calcium iridate in No. 63 | r2SCAN+rVV10 | volume per atom: 11.2 Å^3/atom [measured: volume 11.34 Å³/atom (diffraction)]